DFT results

Task: estimate the HSE06+D3 result for Rb2NbClF6 [Fmm2].
Answer: formation energy -3.01 eV per atom

Q: What does hybrid DFT (HSE06) give for PdSeS [P21]?
A: The computed direct band gap is 1.63 eV.
When PdSeS (alloy, Pbca) is measured, the band gap is 0.65 eV.